First-principles data

* Ag1 Ba1 P1 [P-6m2, No. 187], -3% uniaxial strain along [0001]: DFT (r2SCAN) mean atomic volume 25.6 Å³ per atom; vs measured: unstrained Ag1 Ba1 P1 (P63/mmc): volume 25.76 Å³/atom (diffraction)
* Mg3 Se5 Te1 Zn3 [P3m1, No. 156]: hybrid DFT (HSE06) mean atomic volume 25.8 Å³ per atom
* Cd1 Cu1 Sr2 [R3m, No. 160]: vdW-DF3-opt1 mean atomic volume 33.7 Å³ per atom
* Pt1 S3 Te1 Zr1 [P3m1, No. 156]: DFT (LDA) mean atomic volume 21.1 Å³ per atom
* Ba1 Br1 Lu1 O6 [P312, No. 149], at 3 GPa: DFT (PBEsol) mean atomic volume 14.9 Å³ per atom
* Br2 Cl1 H1 Rb4 [P2/m, No. 10]: hybrid DFT (HSE06) mean atomic volume 37.7 Å³ per atom
* Hg4 S1 Te5 Zn2 [P3m1, No. 156]: Stillinger-Weber (force field) mean atomic volume 30.3 Å³ per atom
* Ba4 Li1 Zn1 [P4/mmm, No. 123]: DFT (PBEsol) mean atomic volume 42.6 Å³ per atom
* GaAl2NP2 [P3m1], -0.5% biaxial strain in the (0001) plane: PET-OMAD-S (machine-learned potential) mean atomic volume 16.7 Å³ per atom
* As3 In5 P1 Sb1 [Imm2, No. 44]: DFT (PBEsol) mean atomic volume 28.8 Å³ per atom
* wurtzite beryllium monoxide, -2% biaxial strain in the (10-10) plane: r²SCAN+D3(BJ) mean atomic volume 6.6 Å³ per atom; vs measured: unstrained BeO (P63mc): volume 6.90 Å³/atom (diffraction)
* Ca4 Hg1 Pd4 Zn1 [C2/m, No. 12]: hybrid DFT (HSE06) mean atomic volume 22.4 Å³ per atom